Calculated properties

[PET-OMat-S (machine-learned potential)] orthorhombic MnFe2Ni5 in Cmmm, No. 65: bulk modulus = 160 GPa
[MACE-MPA-0+D3(BJ) (machine-learned potential)] tetragonal K2CdTiO4 in I-4, No. 82: shear modulus (Hill average) = 14.28 GPa, Young's modulus (Hill average) = 39.16 GPa, elastic constant C11 = 96.84 GPa, elastic constant C12 = 33.16 GPa, elastic constant C13 = 45.42 GPa, elastic constant C33 = 47.11 GPa
[PET-OMat-S (machine-learned potential)] YRu4Si6 in I-42m: formation energy = -0.52 eV/atom
[r2SCAN+D3(BJ)] monoclinic Ta2Te3 in C2/m, No. 12, +1% biaxial strain in the (001) plane, other dimensions held: mean distance to the nearest neighbour = 2.802 Å, shortest distance from Te to its first shell of neighbours = 2.773 Å, longest distance from Te to its first shell of neighbours = 2.898 Å
[DFT-r2SCAN] orthorhombic La4Ni4Ge2AsP in Imm2, No. 44: density of states within about 0.4 eV of the Fermi level = 0.638 states/eV per atom
[PET-OMat-S (machine-learned potential)] trigonal In4Al2NAs5 in P3m1, No. 156: volume = 25.1 Å³/atom
[HISS] rhombohedral In6GaSb7 in R3, No. 146: calculated band gap = 0.76 eV
[DFT-PBEsol] orthorhombic ZrTiAs2Se2 in Imm2, No. 44: density of states within about 0.4 eV of the Fermi level = 0.210 states/eV per atom
[DFT-r2SCAN] monoclinic Mo5Ni in C2/m, No. 12: density of states within about 0.2 eV of the Fermi level = 0.792 states/eV per atom
[MACE-MPA-0 (machine-learned potential)] rhombohedral Sc4RhAu2Ga in R-3m, No. 166: bulk modulus = 86 GPa
[DFT-r2SCAN] Sr2Nb2O7 in Cmc21, -2% uniaxial strain along [100]: volume = 13.9 Å³/atom; vs experiment: unstrained Sr2Nb2O7 (Cmc21): volume = 13.58 Å³/atom (diffraction)
[BLYP] monoclinic TaWCo3 in Cc, No. 9: density of states within about 0.2 eV of the Fermi level = 0.800 states/eV per atom
[MS1] tetragonal NiCo2Ga3 in P4/mmm, No. 123: density of states within about 0.2 eV of the Fermi level = 0.314 states/eV per atom
[PET-OMAD-S (machine-learned potential)] monoclinic InGa4P2N2Sb in Cm, No. 8, at 7.5 GPa: volume = 17.0 Å³/atom
[DFT-r2SCAN] trigonal TlAgPtF6 in P312, No. 149: volume = 18.4 Å³/atom
[rev-vdW-DF2] trigonal TaTiSe4 in P-3m1, No. 164: formation energy = -0.98 eV/atom